DFT results

Within HSE06 hybrid DFT, a chlorine substitutional on sulfur (Cl_S) in SnCu₂BeS₄ in I4̄2m, #121 (site fraction 1/16) is found to have a calculated largest eigenvalue gap in the neighborhood of the Fermi level of 0.271 eV and a calculated energy gap between occupied and unoccupied states of 0.000 eV.

The (11-20) surface of MgCd3S3Se in P3m1 (4.1 Å film) was studied in DFT-LDA, where its electron affinity χ equals 3.86 eV.

Within r2SCAN+SOC, neutral copper on the rhodium site (Cu_Rh) (4-fold site) in CuRh₅Sc₂B₂ in P4/mbm, #127 (supercell of 40 atoms) is found to have a density of states within about 0.4 eV of the Fermi energy of 0.449 states/eV per atom.

The (001) surface of In2Te in C2/m (12.4 Å film) was studied in r2SCAN meta-GGA (remark: doubtful: it includes the strain energy of another functional's geometry), where its specific surface energy equals -0.09 J m-2.

Within TASK, Ge substituting for Al (site 2 of 7) in Al7P3As4 in R3m (1 in 21) is found to have a calculated largest eigenvalue gap in the neighborhood of the Fermi level of 1.600 eV and a calculated energy gap between occupied and unoccupied states of 0.000 eV.

B2 MnNi in Pm3̄m, #221 was studied in MS2, where its density of states within about 0.4 eV of the Fermi energy equals 0.568 states/eV per atom, its spin polarization near the Fermi level equals -42.64 % and its largest atomic spin magnetic moment equals 3.729 Bohr magnetons.

A neutral vacancy (Vac_V) (12-fold site) in V in Pm3̄n, #223 (supercell of 32 atoms) was studied in r2SCAN meta-GGA, where its density of states within about 0.4 eV of the Fermi energy equals 1.326 states/eV per atom.

Within DFT (PBEsol), a rhodium substitutional on lithium (Rh_Li) in ferroelectric NbLiO₃ (site fraction 1/14) is found to have a net spin magnetisation per cell of 2 Bohr magnetons and a largest atomic spin magnetic moment of 1.297 Bohr magnetons.

Measurements on bulk CdSnO3 (Pnma) find an optical gap of 3.0 eV (at an unstated temperature). The (11-20) surface of CdSnO3 in R3c (8.3 Å film) was studied in HISS+SOC, where its calculated direct band gap equals 3.082 eV.

Within r2SCAN meta-GGA, a (100) slab of CuLuO₃ in Pnma, #62 (d_slab = 9.1 Å) is found to have an E_vac − E_VBM of 6.20 eV.

A (100) slab of Ga₅Co₂La in Immm, #71 (d_slab = 4.0 Å) was studied in DFT-LDA, where its work function φ equals 4.00 eV.

BiAgSr₂ in Fm3̄m, #225 was studied in MACE-MPA-0 (machine-learned potential), where its polycrystalline shear modulus in the Voigt-Reuss-Hill approximation equals 13.74 GPa, its Young's modulus (Voigt–Reuss–Hill average) equals 34.64 GPa, its stiffness matrix element C11 equals 47.58 GPa, its stiffness matrix element C12 equals 12.38 GPa, its stiffness matrix element C44 equals 11.63 GPa and its ν (Hill average) equals 0.261.

Within SG4, Al₉Cu₂Ni₂Pt₂ in P3m1, #156 is found to have a density of states within about 0.4 eV of the Fermi energy of 0.221 states/eV per atom.

Within DFT (PBEsol), the (110) surface of Nb2Co2GaSb in I-42d (8.2 Å film) is found to have a specific surface energy of 2.35 J m-2.

Within HSE06 hybrid DFT, a neutral magnesium vacancy (V_Mg) (site 1 of 4) in CuMg₇O₈ in P4/mmm, #123 (supercell of 32 atoms) (remark: doubtful: a missing or small moment may come from starting with too little spin, or none) is found to have a density of states within about 0.4 eV of the Fermi energy of 0.000 states/eV per atom.

W substituting for Nb in Nb3In in Pm-3n (1 in 24) was studied in r2SCAN meta-GGA, where its density of states within about 0.4 eV of the Fermi energy equals 1.224 states/eV per atom.